compound & symmetry & method & remark & result & measured \\
\hline
chromium vanadium oxide CrVO₃ & R-3 & r²SCAN & - & largest site-resolved magnetic moment 2.32 Bohr magnetons & - \\
U2Ti3Si4 & P21/c & r²SCAN & the magnetic order is undecided & largest site-resolved magnetic moment 2.01 Bohr magnetons; saturation magnetization 0.04 T; Fermi-level spin polarization magnitude 1 %; energy of the lowest non-ferromagnetic order relative to the ferromagnetic state -3 meV per magnetic atom & - \\
strontium molybdenum fluoride SrMoF₆ & I4/m & r²SCAN & - & largest site-resolved magnetic moment 1.08 Bohr magnetons; saturation magnetization 0.00 T; energy of the lowest non-ferromagnetic order relative to the ferromagnetic state -1 meV per magnetic atom & - \\
cadmium nickel oxide CdNi₂O₃ & P-3m1 & r²SCAN+U & - & largest site-resolved magnetic moment 1.68 Bohr magnetons; saturation magnetization 0.00 T; energy of the lowest non-ferromagnetic order relative to the ferromagnetic state -54 meV per magnetic atom & - \\
Li7Zr2Tl3 & I4/mmm & r²SCAN & the magnetic order is undecided & largest site-resolved magnetic moment 0.28 Bohr magnetons; saturation magnetization 0.00 T; Fermi-level spin polarization magnitude 0.0 %; energy of the lowest non-ferromagnetic order relative to the ferromagnetic state -4 meV per magnetic atom & - \\
gold iridium fluoride AuIrF₈ & P2₁ & GGA-PBE & - & largest site-resolved magnetic moment 1.11 Bohr magnetons; saturation magnetization 0.00 T; Fermi-level spin polarization magnitude 0.0 %; energy of the lowest non-ferromagnetic order relative to the ferromagnetic state -1 meV per magnetic atom & - \\
ordered K₀.₅Na₀.₅NiF₃ & Pmn2₁ & r²SCAN & - & largest site-resolved magnetic moment 1.68 Bohr magnetons; saturation magnetization 0.00 T; energy of the lowest non-ferromagnetic order relative to the ferromagnetic state -88 meV per magnetic atom & - \\
Mn-Co compound MnCo₃ & R-3m & r²SCAN & - & largest site-resolved magnetic moment 3.37 Bohr magnetons; saturation magnetization 2.29 T; Fermi-level spin polarization magnitude 47 %; energy of the lowest non-ferromagnetic order relative to the ferromagnetic state 238.8 meV per magnetic atom & Co0.75Mn0.25 (alloy, Fm-3m): ordered moment = 0.6 μB (for Co, average moment), saturation moment per atom = 0.5 μB (magnetisation) \\
gamma′-Fe₃PtN & - & GGA-PBEsol & - & largest site-resolved magnetic moment 2.26 Bohr magnetons; saturation magnetization 1.68 T; Fermi-level spin polarization magnitude 57 %; energy of the lowest non-ferromagnetic order relative to the ferromagnetic state 60 meV per magnetic atom & saturation moment per atom = 1.58 μB (fcc) \\
uranium molybdenum silicide U₄MoSi₃ & I4/mcm & r²SCAN & - & largest site-resolved magnetic moment 1.81 Bohr magnetons; saturation magnetization 0.00 T; Fermi-level spin polarization magnitude 0.0 %; energy of the lowest non-ferromagnetic order relative to the ferromagnetic state -31 meV per magnetic atom & - \\
nickel oxide Ni₅O₆ & C2/m & r²SCAN & - & largest site-resolved magnetic moment 1.56 Bohr magnetons; saturation magnetization 0.00 T; energy of the lowest non-ferromagnetic order relative to the ferromagnetic state -89 meV per magnetic atom & - \\
Be1 Mn1 O4 Si1 & I2₁2₁2₁ & r²SCAN+U & - & largest site-resolved magnetic moment 4.11 Bohr magnetons; saturation magnetization 0.00 T; energy of the lowest non-ferromagnetic order relative to the ferromagnetic state -0.9 meV per magnetic atom & - \\